Simulation summary

When Al3Ga2ZnMg3 [P-62m, #189] is calculated with WC, the theoretical electronic band gap is 0.00 eV.
When K2LiOCl [P4/mmm] is calculated with r2SCAN, the formation enthalpy is -1.78 eV atom⁻¹.
We ran PBEsol on AuCuCs2Br6 [I4/mmm, #139] and found that its bulk modulus is 16 GPa.
When SnGeSi6 [Pmm2] is calculated with LDA, the theoretical electronic band gap is 0.18 eV.
We ran HSE06 on CdMgTeS [Pm, #6] (+5.4% shear strain between [001] and [010]) and found that its average nearest-neighbour interatomic distance is 2.572 Å, its distance from sulfur to the closest atom in its first coordination shell is 2.458 Å and its maximum first-shell bond length around sulfur is 2.696 Å.
We ran PBEsol on Ga4AlP2As3 [R3m] and found that its m_h* (harmonic average over directions) is 0.146 mₑ, its VRH shear modulus G is 45.70 GPa, its polycrystalline Young's modulus (Hill) is 114.2 GPa, its elastic modulus C11 is 145.2 GPa and its elastic modulus C12 is 45.77 GPa.
We ran PET-OMAD-S (machine-learned potential) on RhW4 [I4/m, #87] and found that its formation enthalpy is 0.11 eV atom⁻¹.
We ran PBEsol on NaIO3 [P63] and found that its theoretical min. direct gap is 3.983 eV.
When Rb4NaH5 [R-3m] is calculated with HSE06, the theoretical min. direct gap is 3.947 eV.
When cubic calcium metasilicate perovskite is calculated with r²SCAN+D3(BJ) (remark: without LO-TO splitting), the highest-frequency Γ mode without LO–TO splitting is 754 cm⁻¹.
We ran PBEsol on GaRh2Zn [Fm-3m, #225] and found that its mean density of states in a window of roughly ±0.2 eV centred on E_F is 0.277 states/eV per atom and its average band velocity magnitude at E_F is 7.650 10⁵ m/s.
When BaLaZn2Si2 [P-3m1] (+1% biaxial strain in the (0001) plane) is calculated with HSE06 (remark: without LO-TO splitting), the highest-frequency Γ mode without LO–TO splitting is 289 cm⁻¹.
We ran MACE-MPA-0 (machine-learned potential) on Mo2RuNi [Cmmm] and found that its Θ_D (elastic) is 412.9 K.
When CuAu I (+1% uniaxial strain along [100]) is calculated with r²SCAN+SOC (remark: doubtful), the E(ε) − E(0) is 0.787 meV per atom.
We ran rVV10 on Mo3S3Se2Te [Cm, #8] (-1.5% biaxial strain in the (001) plane) (remark: without LO-TO splitting) and found that its highest-frequency Γ mode without LO–TO splitting is 406 cm⁻¹.
When AuRb5I4 [I4/mmm, #139] is calculated with r2SCAN, the m_e* is 0.62 mₑ.
We ran PBEsol on HSE06 bands+SOC on SiP [P-3m1] and found that its direction-averaged μ_e at 300 K is 185.4 cm² V⁻¹ s⁻¹, its mobility of electrons within the basal plane at T = 300 K is 162.5 cm² V⁻¹ s⁻¹, its electron mobility (∥ c, 300 K) is 231.2 cm² V⁻¹ s⁻¹, its one-third of the trace of the hole mobility tensor at 300 K is 336.0 cm² V⁻¹ s⁻¹, its hole drift mobility μ_p (⊥ c, T = 300 K) is 178.0 cm² V⁻¹ s⁻¹ and its μ_h (∥ c, 300 K) is 652.2 cm² V⁻¹ s⁻¹.
We ran r2SCAN on D022 Ni3V and found that its basal-plane ρ_e-ph at 300 K is 13.93 μΩ-cm, its c-axis electron-phonon resistivity at 300 K is 12.91 μΩ-cm, its electron-phonon coupling parameter is 0.188 and its mean free path of electrons at 300 K is 9.763 nm.
When Cs2TeF4Br2 [I4/mmm] is calculated with r2SCAN, the formation enthalpy is -2.19 eV atom⁻¹.
When Cr7V [Pm-3, #200] is calculated with SevenNet-0 (machine-learned potential), the V/N is 12.0 Å³/atom.
We ran r2SCAN on wurtzite cadmium sulfide (+0.5% uniaxial strain along [1-100]) and found that its V/N is 25.5 Å³/atom. In experiments on unstrained CdS (P63mc), the volume is 25.12 Å³/atom (diffraction).
We ran PET-MAD-S 1.6 (machine-learned potential) on SnCa2F8 [C2/m, #12] and found that its V/N is 13.9 Å³/atom.
We ran r2SCAN on Be2MgF6 [P-31m, #162] and found that its V/N is 8.5 Å³/atom.
We ran SevenNet-0+D3(BJ) (machine-learned potential) on SnSiO4 [C222_1, #20] and found that its formation enthalpy is -2.12 eV atom⁻¹.